* L12 PtNi$_{3}$ in Pm$\bar{3}$m: r2SCAN (remark: has imaginary modes; without LO-TO splitting) maximum zone-center phonon frequency (no LO-TO splitting) 259 cm⁻¹
* rhombohedral Be$_{2}$SrK$_{2}$F$_{8}$ in R$\bar{3}$m: r2SCAN (remark: has imaginary modes; without LO-TO splitting) maximum zone-center phonon frequency (no LO-TO splitting) 856 cm⁻¹
* orthorhombic SnHgBaS$_{4}$ in Ama2: r2SCAN+rVV10 (remark: without LO-TO splitting) maximum zone-center phonon frequency (no LO-TO splitting) 383 cm⁻¹
* monoclinic CaGeIrO$_{5}$ in C2/c: r2SCAN (remark: without LO-TO splitting) maximum zone-center phonon frequency (no LO-TO splitting) 809 cm⁻¹
* monoclinic Sr$_{4}$O$_{3}$F$_{2}$ in C2/m: r2SCAN (remark: without LO-TO splitting) maximum zone-center phonon frequency (no LO-TO splitting) 413 cm⁻¹
* cubic Ac$_{3}$CsF$_{10}$ in Fm$\bar{3}$m: r2SCAN (remark: without LO-TO splitting) maximum zone-center phonon frequency (no LO-TO splitting) 437 cm⁻¹
* MgCdO2 in R3m: r2SCAN (remark: without LO-TO splitting) maximum zone-center phonon frequency (no LO-TO splitting) 567 cm⁻¹
* SrTaO3 in P4/mbm: r2SCAN (remark: has imaginary modes; without LO-TO splitting) maximum zone-center phonon frequency (no LO-TO splitting) 708 cm⁻¹
* tetragonal FeCuLuBaO$_{5}$ in P4mm: r2SCAN+U (remark: without LO-TO splitting) maximum zone-center phonon frequency (no LO-TO splitting) 626 cm⁻¹
* triclinic VTaCa$_{2}$O$_{6}$ in P$\bar{1}$: r2SCAN+U (remark: without LO-TO splitting) maximum zone-center phonon frequency (no LO-TO splitting) 864 cm⁻¹
* 4H-silicon carbide: r2SCAN (remark: without LO-TO splitting) maximum zone-center phonon frequency (no LO-TO splitting) 929 cm⁻¹; vs experiment: SiC (3-layer polytype, F-43m): highest zone-centre phonon = 795 cm⁻¹ (Raman)
* triclinic SrBa$_{3}$Sb$_{2}$O$_{9}$ in P$\bar{1}$: r2SCAN (remark: without LO-TO splitting) maximum zone-center phonon frequency (no LO-TO splitting) 747 cm⁻¹
* CaV2O6 in P-31m: r2SCAN (remark: has imaginary modes; without LO-TO splitting) maximum zone-center phonon frequency (no LO-TO splitting) 737 cm⁻¹; vs experiment: CaV2O6 (C2/m): highest zone-centre phonon = 958 cm⁻¹ (powder, Raman spectroscopy)
* Rb2Gd4Cu4S9 in C2/m: r2SCAN (remark: without LO-TO splitting) maximum zone-center phonon frequency (no LO-TO splitting) 329 cm⁻¹
* monoclinic Na$_{2}$CuV$_{2}$O$_{4}$F$_{6}$·2H$_{2}$O in P2$_{1}$/c: r2SCAN (remark: without LO-TO splitting) maximum zone-center phonon frequency (no LO-TO splitting) 3600 cm⁻¹
* chinleite-(Nd) (NaNd(SO$_{4}$)$_{2}$·H$_{2}$O): r2SCAN (remark: has imaginary modes; without LO-TO splitting) maximum zone-center phonon frequency (no LO-TO splitting) 3790 cm⁻¹
* La3BeAlS7 in P63: r2SCAN (remark: without LO-TO splitting) maximum zone-center phonon frequency (no LO-TO splitting) 528 cm⁻¹
* cubic W$_{7}$Ta in Im$\bar{3}$m: r2SCAN (remark: without LO-TO splitting) maximum zone-center phonon frequency (no LO-TO splitting) 228 cm⁻¹
* monoclinic ScCuAgF$_{6}$ in C2/c: r2SCAN (remark: without LO-TO splitting) maximum zone-center phonon frequency (no LO-TO splitting) 543 cm⁻¹
* α-VSr$_{2}$O$_{4}$ in I4/mmm: PBEsol+U (remark: without LO-TO splitting) maximum zone-center phonon frequency (no LO-TO splitting) 587 cm⁻¹; vs experiment: highest zone-centre phonon = 605 cm⁻¹ (polycrystal, 280 K, Lorentz fit to infrared reflectivity)
* CaLa2Te4 in I-42d: r2SCAN+rVV10 (remark: without LO-TO splitting) maximum zone-center phonon frequency (no LO-TO splitting) 169 cm⁻¹
* β-germanium diselenide in P2$_{1}$/c: r2SCAN+rVV10 (remark: without LO-TO splitting) maximum zone-center phonon frequency (no LO-TO splitting) 334 cm⁻¹
* orthorhombic RbBe$_{2}$B$_{3}$O$_{7}$ in Pmn2$_{1}$: r2SCAN (remark: without LO-TO splitting) maximum zone-center phonon frequency (no LO-TO splitting) 1579 cm⁻¹
* CsPaF6 in R-3: r2SCAN (remark: without LO-TO splitting) maximum zone-center phonon frequency (no LO-TO splitting) 592 cm⁻¹
* MoPt2 in Immm: r2SCAN (remark: has imaginary modes; without LO-TO splitting) maximum zone-center phonon frequency (no LO-TO splitting) 181 cm⁻¹
* rhombohedral AuNiF$_{6}$ in R$\bar{3}$: r2SCAN+U (remark: without LO-TO splitting) maximum zone-center phonon frequency (no LO-TO splitting) 570 cm⁻¹
* cubic MgTiF$_{6}$ (magnesium hexafluorotitanate) in Fm$\bar{3}$m: r2SCAN (remark: has imaginary modes; without LO-TO splitting) maximum zone-center phonon frequency (no LO-TO splitting) 681 cm⁻¹
* monoclinic Pb$_{4}$Zr$_{3}$TiO$_{12}$ (PZT 75/25) in Pm: r2SCAN (remark: without LO-TO splitting) maximum zone-center phonon frequency (no LO-TO splitting) 774 cm⁻¹
* rhombohedral HfNbP$_{3}$O$_{12}$ in R3c: r2SCAN (remark: without LO-TO splitting) maximum zone-center phonon frequency (no LO-TO splitting) 1295 cm⁻¹
* Sr2MgSb2 in Cmc21: r2SCAN+rVV10 (remark: without LO-TO splitting) maximum zone-center phonon frequency (no LO-TO splitting) 258 cm⁻¹
* hexagonal V$_{2}$Cs$_{3}$Br$_{9}$ in P6$_{3}$/mmc: r2SCAN+U+rVV10 (remark: without LO-TO splitting) maximum zone-center phonon frequency (no LO-TO splitting) 280 cm⁻¹
* Cs2IrBr4Cl2 in I4/mmm: r2SCAN+rVV10 (remark: without LO-TO splitting) maximum zone-center phonon frequency (no LO-TO splitting) 301 cm⁻¹